Simulation summary

SevenNet-l3i5 (machine-learned potential) predicts that Dy₂CuGa (P4/mmm) (remark: not the ground state; without LO-TO splitting) has an ω_max(Γ) of 128 cm^-1.
r2SCAN gives CrV2CN2 (Fmmm) (+0.5% biaxial strain in the (001) plane) (remark: doubtful) a mean density of states in a window of roughly ±0.4 eV centred on EF of 0.512 states/eV per atom, a largest single-site spin moment (m_max) of 1.982 μ_B, a ΔE vs. the undeformed cell of 0.795 meV atom⁻¹ and an average in-plane stress (tensile positive) of 2.600 GPa.
PBEsol+D3(BJ) predicts that Pu₂Rh₂In (P4/mbm) (+4.5% shear strain between [110] and [001]) has a mean density of states in a window of roughly ±0.2 eV centred on EF of 2.694 states/eV per atom, a spin polarisation near the Fermi level of 82.53 % and a largest single-site spin moment (m_max) of 4.571 μ_B.
HSE06+D3(BJ) gives C₆H₈N₂ (P2₁/c) (at 1.5 GPa) a calculated smallest valence-to-conduction band gap at the same k-point of 4.102 eV.
r2SCAN gives In4AsSb3 (I-42m) a B0 of 46 GPa.
PBEsol predicts that RbVBr₆ (F4̄3m) has a B0 of 10 GPa.
GLLB-SC gives Ag₂SiO₃ (P2₁2₁2₁) (+1.6% uniaxial strain along [010]) a calculated smallest valence-to-conduction band gap at the same k-point of 1.795 eV.
HSE06+D3 predicts that dry ice (CO₂) (at 1 GPa) has an average volume per atom of 13.8 Å3/atom. Experiment gives CO2 (Pa-3) at ambient pressure a volume of 14.82 Å³/atom (150 K, diffraction).
N12 gives Cd₂Hg₄S₃Se₃ (Cm) (-0.8% biaxial strain in the (100) plane) a calculated energy gap of 0.00 eV.
AK13 predicts that NaInHfF₆ (P312) (+1% biaxial strain in the (10-10) plane) has a calculated energy gap of 6.16 eV.
TPSS predicts that Cs₂Na₂ZrSe₄ (C222) has a calculated smallest valence-to-conduction band gap at the same k-point of 2.846 eV.
HSE06 predicts that Zn₄S₃Te (R3m) has a calculated energy gap of 1.16 eV.
HSE06+D3(BJ) predicts that C10H6Tl2F4N4 (C2/m) has an average volume per atom of 12.7 Å3/atom.
WC gives Hg₃PbTe₄ (P4̄3m) a lowest optical phonon frequency at Γ (imaginary shown as negative) of 18.68 cm^-1.
r2SCAN gives LiAg2PCl6 (R3) a calculated energy gap of 3.36 eV.
MEAM (force field) gives Co7Pd (P-6m2) (remark: without LO-TO splitting) an ω_max(Γ) of 339 cm^-1.
r2SCAN predicts that TiCu₅Au₄ (C2/m) has a unit cell dimension a of 8.386 Å, a unit-cell edge length b of 3.889 Å, a unit-cell edge length c of 8.837 Å, a ρ_calc of 13.32 g/cm3, an avg. NN distance rNN of 2.669 Å and a β angle of the conventional unit cell of 93.55 degrees.
r2SCAN predicts that Al₃NP₂ (P3m1) has an electron band mass of 0.21 m_0.
r²SCAN0 predicts that Bi4Ti3O12 (I4/mmm) has a calculated energy gap of 3.94 eV. When Bi4Ti3O12 (phase not stated) is measured, the band gap is 3.1 eV.
HISS gives Rh₂Cu₇ (Fmmm) (on the lattice of Rh2Pt7) a mean density of states in a window of roughly ±0.2 eV centred on EF of 0.416 states/eV per atom.
rev-vdW-DF2 gives Pb3Cl2Br4 (P-3m1) (on the lattice of Sn3Cl2Br4) a calculated smallest valence-to-conduction band gap at the same k-point of 2.539 eV.
GW (G0W0@r²SCAN) gives MgBe₂Zn₃Te₆ (P3m1) a calculated smallest valence-to-conduction band gap at the same k-point of 2.913 eV.
PET-OMAD-S (machine-learned potential) predicts that Mg₂Zr₄CN (P3̄m1) has a formation energy from the elements of -0.77 eV/atom.
r2SCAN gives HfCrNb₂C₄ (C2/m) (no spin) (remark: doubtful: it includes the strain energy of another functional's geometry) an energy difference ΔE relative to the ferromagnetically initialised solution of 792.6 meV per Cr atom.